{"compound": "CoSi", "space_group": "P2₁/c, #14", "method": "r2SCAN, harmonic", "r2SCAN-calculated lowest optical vibrational frequency at Γ (minus sign for imaginary modes) [cm^-1]": 183, "largest vibrational wavenumber at the Brillouin-zone centre (r2SCAN, LO shift omitted) [cm^-1]": 465, "minimum r2SCAN phonon frequency at cell-doubling zone-boundary points (negative if imaginary) [cm^-1]": 136, "max. imag. phonon freq. (r2SCAN, listed as negative, 0 if none) [cm^-1]": 0, "highest phonon frequency calculated with r2SCAN [cm^-1]": 482, "⟨ω_ph⟩ (r2SCAN) [cm^-1]": 294, "experiment": "CoSi (B20 cubic, P213): highest zone-centre phonon = 423.4 cm⁻¹ (single crystal, 40 K, inelastic neutron scattering)"}
{"compound": "B₂₈C₃", "space_group": "P1, #1", "method": "r2SCAN, harmonic", "r2SCAN-calculated lowest optical vibrational frequency at Γ (minus sign for imaginary modes) [cm^-1]": 267, "largest vibrational wavenumber at the Brillouin-zone centre (r2SCAN, LO shift omitted) [cm^-1]": 1596, "minimum r2SCAN phonon frequency at cell-doubling zone-boundary points (negative if imaginary) [cm^-1]": 186, "max. imag. phonon freq. (r2SCAN, listed as negative, 0 if none) [cm^-1]": 0, "highest phonon frequency calculated with r2SCAN [cm^-1]": 1609, "⟨ω_ph⟩ (r2SCAN) [cm^-1]": 718}
{"compound": "AlPO₄", "space_group": "Pnma, #62", "method": "r2SCAN, harmonic", "r2SCAN-calculated lowest optical vibrational frequency at Γ (minus sign for imaginary modes) [cm^-1]": 99, "largest vibrational wavenumber at the Brillouin-zone centre (r2SCAN, LO shift omitted) [cm^-1]": 1275, "minimum r2SCAN phonon frequency at cell-doubling zone-boundary points (negative if imaginary) [cm^-1]": 74, "max. imag. phonon freq. (r2SCAN, listed as negative, 0 if none) [cm^-1]": 0, "highest phonon frequency calculated with r2SCAN [cm^-1]": 1284, "⟨ω_ph⟩ (r2SCAN) [cm^-1]": 552}
{"compound": "Al2O2(CO3)", "space_group": "P-1", "method": "r2SCAN+rVV10, harmonic", "r2SCAN-calculated lowest optical vibrational frequency at Γ (minus sign for imaginary modes) [cm^-1]": 159, "largest vibrational wavenumber at the Brillouin-zone centre (r2SCAN, LO shift omitted) [cm^-1]": 1585, "minimum r2SCAN phonon frequency at cell-doubling zone-boundary points (negative if imaginary) [cm^-1]": 57, "max. imag. phonon freq. (r2SCAN, listed as negative, 0 if none) [cm^-1]": 0, "highest phonon frequency calculated with r2SCAN [cm^-1]": 1684, "⟨ω_ph⟩ (r2SCAN) [cm^-1]": 587}
{"compound": "CaCO3", "space_group": "P63/mmc", "method": "r2SCAN, harmonic", "r2SCAN-calculated lowest optical vibrational frequency at Γ (minus sign for imaginary modes) [cm^-1]": -83, "largest vibrational wavenumber at the Brillouin-zone centre (r2SCAN, LO shift omitted) [cm^-1]": 1422, "minimum r2SCAN phonon frequency at cell-doubling zone-boundary points (negative if imaginary) [cm^-1]": -72, "max. imag. phonon freq. (r2SCAN, listed as negative, 0 if none) [cm^-1]": -83, "highest phonon frequency calculated with r2SCAN [cm^-1]": 1586, "experiment": "CaCO3 (Pnma): highest zone-centre phonon = 1575 cm⁻¹ (298 K, Raman spectroscopy)"}
{"compound": "PBrCl₄", "space_group": "P4/nmm, #129", "method": "r2SCAN+rVV10, harmonic", "r2SCAN-calculated lowest optical vibrational frequency at Γ (minus sign for imaginary modes) [cm^-1]": 34, "largest vibrational wavenumber at the Brillouin-zone centre (r2SCAN, LO shift omitted) [cm^-1]": 605, "minimum r2SCAN phonon frequency at cell-doubling zone-boundary points (negative if imaginary) [cm^-1]": 20, "max. imag. phonon freq. (r2SCAN, listed as negative, 0 if none) [cm^-1]": 0, "highest phonon frequency calculated with r2SCAN [cm^-1]": 633, "⟨ω_ph⟩ (r2SCAN) [cm^-1]": 217}
{"compound": "LiBiS₂", "space_group": "P3̄m1, #164", "method": "r2SCAN+rVV10, harmonic", "r2SCAN-calculated lowest optical vibrational frequency at Γ (minus sign for imaginary modes) [cm^-1]": 65, "largest vibrational wavenumber at the Brillouin-zone centre (r2SCAN, LO shift omitted) [cm^-1]": 315, "minimum r2SCAN phonon frequency at cell-doubling zone-boundary points (negative if imaginary) [cm^-1]": 19, "max. imag. phonon freq. (r2SCAN, listed as negative, 0 if none) [cm^-1]": 0, "highest phonon frequency calculated with r2SCAN [cm^-1]": 377, "⟨ω_ph⟩ (r2SCAN) [cm^-1]": 160}
{"compound": "V₁₂Cu₃Ga₄AlN₄", "space_group": "R3, #146", "method": "r2SCAN, harmonic", "r2SCAN-calculated lowest optical vibrational frequency at Γ (minus sign for imaginary modes) [cm^-1]": 132, "largest vibrational wavenumber at the Brillouin-zone centre (r2SCAN, LO shift omitted) [cm^-1]": 636, "minimum r2SCAN phonon frequency at cell-doubling zone-boundary points (negative if imaginary) [cm^-1]": 101, "max. imag. phonon freq. (r2SCAN, listed as negative, 0 if none) [cm^-1]": 0, "highest phonon frequency calculated with r2SCAN [cm^-1]": 636, "⟨ω_ph⟩ (r2SCAN) [cm^-1]": 296}
{"compound": "Zr₃NbRu₄B₈", "space_group": "Pm, #6", "method": "r2SCAN, harmonic", "r2SCAN-calculated lowest optical vibrational frequency at Γ (minus sign for imaginary modes) [cm^-1]": 112, "largest vibrational wavenumber at the Brillouin-zone centre (r2SCAN, LO shift omitted) [cm^-1]": 861, "minimum r2SCAN phonon frequency at cell-doubling zone-boundary points (negative if imaginary) [cm^-1]": 81, "max. imag. phonon freq. (r2SCAN, listed as negative, 0 if none) [cm^-1]": 0, "highest phonon frequency calculated with r2SCAN [cm^-1]": 863, "⟨ω_ph⟩ (r2SCAN) [cm^-1]": 384}